Simulation summary

BaCoGa6 (P4/mmm), at 15 GPa; r²SCAN; volume per atom 16.5 Å³ per atom
Hg2Cd3S5 (Imm2); GGA-PBEsol; volume per atom 25.1 Å³ per atom
PtNbS4 (P2/m); optB88-vdW; volume per atom 20.2 Å³ per atom
CoCu2O3 (Pmmn); r²SCAN; volume per atom 10.2 Å³ per atom; vs expt.: volume = 9.98 Å³/atom (diffraction)
Zn4FeZr5 (P4/mmm); LDA; volume per atom 16.8 Å³ per atom
GaCo2La (P63/mmc); r²SCAN; volume per atom 19.5 Å³ per atom
Ni4Mn (I4/m); MEAM (force field); volume per atom 11.2 Å³ per atom
AlGd3O (P-4m2), at 6 GPa; HSE; volume per atom 20.6 Å³ per atom
Ba3MnBi2O9 (P-3m1); HSE; volume per atom 14.7 Å³ per atom
In3Cs3As2 (R-3m); MACE-MPA-0 (machine-learned potential); volume per atom 38.2 Å³ per atom
anti-CdCl2-type Cs2O (R-3m); PET-OMat-S (machine-learned potential); volume per atom 36.5 Å³ per atom; vs expt.: volume = 33.10 Å³/atom (diffraction)
AuTa4 (I4/m); r²SCAN; volume per atom 17.9 Å³ per atom